Calculations on orthorhombic Ni3B (space group Pnma) with AM05 yield a lattice parameter a of 5.132 angstrom, a b of 6.542 angstrom and a unit cell dimension c of 4.325 angstrom. Experiment gives it a = 5.227, b = 6.613, c = 4.39 Å (powder XRD, on the paper's own axes).
With B3LYP, we obtain for cubic ZrBaO3 a lattice parameter a of 4.232 angstrom. As measured, it has a = 4.193 Å (cubic perovskite).